We ran PBEsol on HgZnSSe (P2/m, No. 10) and found that its Debye temperature from elastic constants is 242.5 K.
When a nanosheet of Ge2SeTe (both in-plane lattice constants changed by +0.75%) is calculated with vdW-DF-cx (remark: doubtful), the electron affinity (EA) is 3.64 eV.
We ran MACE-MPA-0 (machine-learned potential) on Ba3Bi2S7 (I4/mmm, No. 139) and found that its formation energy is -1.07 eV/atom.
When Fe2CrMn (Fm-3m, No. 225) is calculated with PBEsol+SOC (remark: doubtful), the N(E) within ~0.2 eV of E_F is 1.047 states/eV per atom, the maximum site-projected spin moment is 2.465 Bohr magnetons and the largest magnitude of the atomic orbital moment μ_L is 0.044 Bohr magnetons.
We ran LDA on CrRuIr2 (P4/mmm, No. 123) and found that its N(E) within ~0.2 eV of E_F is 0.928 states/eV per atom, its avg. Fermi velocity v_F is 4.869 10⁵ m/s, its spin polarisation in the vicinity of the Fermi level is 27.82 % and its maximum site-projected spin moment is 1.155 Bohr magnetons.
We ran r2SCAN+D3(BJ) on As2S3 (arsenic(III) sulfide) (P-1, No. 2) and found that its hole conductivity effective mass (directional harmonic mean) is 1.330 mₑ.
We ran LDA on MoO2 (molybdenum dioxide) (Pbcn, No. 60) (remark: doubtful: it includes the strain energy of another functional's geometry) and found that its total energy with respect to the Pa-3 structure is -316.9 meV atom⁻¹.
When ZrV3O8 (Cm, No. 8) is calculated with MACE-MPA-0 (machine-learned potential) (remark: without LO-TO splitting), the highest phonon wavenumber at q = 0 (without LO–TO splitting) is 838 cm-1.
We ran PET-MAD-S 1.6 (machine-learned potential) on Li2Se2BiPS2 (Pm) (remark: without LO-TO splitting) and found that its highest phonon wavenumber at q = 0 (without LO–TO splitting) is 551 cm-1.
We ran SevenNet-l3i5 (machine-learned potential) on CsCl-type cobalt monosilicide (Pm-3m, No. 221) (uniaxial strain ∥ [001]: +0.8%) and found that its cell volume per atom is 10.8 A^3/atom.
When Be2HgZnTeSe3 (Cm) (-0.8% biaxial strain in the (001) plane) is calculated with PBEsol, the hole conductivity effective mass (directional harmonic mean) is 0.254 mₑ, the strain energy per atom is 1.021 meV atom⁻¹ and the average of the two in-plane principal stresses (tension taken as positive) is -0.885 GPa.
When Li2PtH6 (lithium hexahydridoplatinate(IV)) (Fm-3m, No. 225) (uniaxial strain ∥ [110]: -2%) is calculated with HSE06, the computed band gap is 3.69 eV.
We ran MACE-MPA-0 (machine-learned potential) on Nb4Mn4Ni4Al3Ga (P-43m, No. 215) and found that its cell volume per atom is 13.6 A^3/atom.
We ran PBEsol+SOC on Mn3Sn (P6_3/mmc, No. 194) and found that its N(E) within ~0.2 eV of E_F is 1.055 states/eV per atom, its maximum site-projected spin moment is 1.655 Bohr magnetons and its largest magnitude of the atomic orbital moment μ_L is 0.020 Bohr magnetons. Experimentally, it has an ordered moment of 3 μB (for Mn, by neutron diffraction).
We ran r2SCAN+rVV10 on C4H10N4Se2 (P-1, No. 2) (external pressure of 4 GPa) and found that its hole conductivity effective mass (directional harmonic mean) is 1.454 mₑ.
When Hf2Mn3Fe (R-3m, No. 166) is calculated with SevenNet-l3i5 (machine-learned potential), the cell volume per atom is 14.3 A^3/atom.
We ran optB88-vdW on Pd5Ag2Te (I4mm) (remark: doubtful: it includes the strain energy of another functional's geometry) and found that its formation energy is -0.11 eV/atom.
We ran LDA on Bi2GaSbTe6 (Pm) and found that its cell volume per atom is 30.8 A^3/atom.
We ran MACE-MPA-0 (machine-learned potential) on Cs4CrSnBr12 (R-3m, No. 166) and found that its K_0 is 8 GPa.
We ran SOGGA11 on Mg3P2 (magnesium phosphide) (C2/m, No. 12) and found that its CBM effective mass is 0.42 mₑ.
When BeCu2GeS4 (Aem2, No. 39) is calculated with SevenNet-0 (machine-learned potential), the cell volume per atom is 17.6 A^3/atom.
When C2H3P (Cmc2_1, No. 36) is calculated with HSE06+D3, the computed E_g^dir is 4.667 eV.
We ran PET-MAD-S 1.6 (machine-learned potential) on Mg4AgAl3 (P4/mmm, No. 123) and found that its shear modulus (VRH average) is 32.84 GPa, its Hill-averaged Young's modulus is 82.56 GPa, its elastic stiffness constant C11 is 106.3 GPa, its elastic stiffness constant C12 is 22.01 GPa, its elastic stiffness constant C13 is 41.35 GPa and its elastic stiffness constant C33 is 87.41 GPa.
We ran GFN1-xTB (tight binding) on MoCo3Si5 (I-4m2) (remark: without LO-TO splitting) and found that its highest phonon wavenumber at q = 0 (without LO–TO splitting) is 367 cm-1.
When Rb2K2Ag2AsP (P1) (P1 order with 50% unlike pairs) is calculated with r2SCAN, the cell volume per atom is 30.5 A^3/atom.
We ran LDA on PdSi4 (Ccce) (remark: doubtful: it includes the strain energy of another functional's geometry) and found that its formation energy is -0.07 eV/atom.
We ran PBEsol on Fe5Pb2Ge (I4/mmm, No. 139) and found that its formation energy is 0.47 eV/atom.
We ran PBEsol on LaNa2BiS4 (P-1, No. 2) and found that its computed band gap is 2.35 eV.
When NaBrF2 (R-3m, No. 166) is calculated with SOGGA, the CBM effective mass is 0.80 mₑ.
When K2PdMg2Cl8 (C2/m, No. 12) is calculated with r2SCAN, the computed band gap is 2.03 eV.
When Ba2ScAgO4 (P4/mmm, No. 123) is calculated with r2SCAN, the formation energy is -2.75 eV/atom.
When M-type LuTaO4 (C2/c) (+1% biaxial strain in the (001) plane) is calculated with HSEsol, the computed band gap is 5.63 eV.